Calculated properties

DFT (PBEsol) gives Fe5Co2Pd2Ni [Amm2] (+1% uniaxial strain along [100]) a D(E) averaged from about 0.2 eV below to about 0.2 eV above E$_{F}$ of 0.855 states/eV per atom, a spin polarization near the Fermi level of -64.79 %, a largest local spin magnetic moment μ$_{spin}$ of 2.788 Bohr magnetons, an energy relative to the unstrained structure of 0.669 meV/atom and a uniaxial tensile stress (negative in compression) of 1.652 GPa. DFT (PBEsol) gives Pb1 Se5 Sn4 [I4/mmm] (-1.2% (001) biaxial strain) a lattice strain perpendicular to the (001) planes of 0.198 %. DFT (PBEsol) predicts that Hf3 N5 Zr2 [I4/mmm] (sheared by +4.5% between the [100] and [001] axes) has a D(E) averaged from about 0.2 eV below to about 0.2 eV above E$_{F}$ of 0.303 states/eV per atom, an energy relative to the unstrained structure of 9.034 meV/atom and a τ$_{shear}$ of 5.742 GPa. DFT (PBEsol) gives B2 ScRu [Pm$\bar{3}$m] (ε = +3% along [110], all other strain components zero) a theoretical E$_{gap}$ of 0.00 eV. DFT (PBEsol) predicts that Zn2SSe [P-4m2] (-1.6% biaxial strain in the (001) plane) has a volume per atom of 20.5 Å3/atom. DFT (PBE) gives Ca1 F2 [Pmc2$_{1}$] (sheared by +1.12% between the [100] and [010] axes) an energy relative to the unstrained structure of 0.086 meV/atom and a τ$_{shear}$ of 0.163 GPa. PET-OMat-S (machine-learned potential) gives L21 ScCu$_{2}$In a volume per atom of 16.5 Å3/atom. Experiment gives ScCu2In (Fm-3m) a volume of 16.09 Å³/atom (diffraction). DFT-LDA gives a sheet of BiSbTe3 (+3.2% biaxial strain in its plane) an energy relative to the unstrained structure of 15.44 meV/atom and an avg. in-plane σ$_{2D}$ (tension > 0) of 2.283 N/m. DFT (PBEsol) gives Mo [Fm$\bar{3}$m] a D(E) averaged from about 0.2 eV below to about 0.2 eV above E$_{F}$ of 1.244 states/eV per atom and an avg. Fermi velocity v$_{F}$ of 5.555 10⁵ m/s. DFT-LDA gives CdCl2-type NiCl$_{2}$ [R$\bar{3}$m] ((0001) biaxial strain, ε$_{∥}$ = +2%, ε$_{⊥}$ = 0) a theoretical E$_{gap}$ of 0.65 eV. As measured, unstrained NiCl2 (R-3m) has a band gap of 4.7 eV (single crystal, 100 K, photoconductivity). SevenNet-0 (machine-learned potential) predicts that Bi2 O1 Sr4 [I4/mmm] has a bulk elastic modulus of 35 GPa. DFT (PBE) gives Li4GaBSb2 [R-3m] (at 3 GPa) a unit-cell parameter a of 4.504 Å, a lattice constant c of 43.88 Å, a volumetric mass density of 4.547 g/cm^3, a mean nearest-neighbour distance of 2.648 Å, a shortest Sb nearest-neighbour distance of 2.613 Å and a maximum distance from Sb to its first-shell neighbors of 3.226 Å. DFT-LDA gives Ge2In2O5 [P-3m1] (remark: doubtful: it includes the strain energy of another functional's geometry) a ΔE$_{f}$ of -1.23 eV per atom. DFT (PBE) gives a 2D sheet of O1 Sn1 (uniaxial strain of +1% parallel to the shortest primitive vector) an E$_{vac}$ − E$_{CBM}$ of 2.31 eV. rSCAN predicts that B2 NiMn [Pm$\bar{3}$m] (-4.5% axial strain in the [111] direction) has a magnetization M of 2.32 μB/atom. SevenNet-l3i5 (machine-learned potential) gives Au1 Cu1 Ga1 Ni1 [F$\bar{4}$3m] a ΔE$_{f}$ of -0.12 eV per atom.